Simulation summary

- Sr3Cd in Fm-3m: PET-OMAD-S (machine-learned potential) (remark: without LO-TO splitting) highest phonon wavenumber at q = 0 (without LO–TO splitting) 118 1/cm
- HfGeN2 in P4/mmm: PET-OMat-S (machine-learned potential) (remark: without LO-TO splitting) highest phonon wavenumber at q = 0 (without LO–TO splitting) 502 1/cm
- ordered Mg0.5Zn0.5O in R3m, +0.5% biaxial strain in the (0001) plane: WC (remark: without LO-TO splitting) highest phonon wavenumber at q = 0 (without LO–TO splitting) 545 1/cm
- wurtzite InN in P63mc, -2.25% biaxial strain in the (0001) plane: LAK (remark: without LO-TO splitting) highest phonon wavenumber at q = 0 (without LO–TO splitting) 589 1/cm [experiment: InN (F-43m): highest zone-centre phonon = 457 cm⁻¹ (film, Raman scattering)]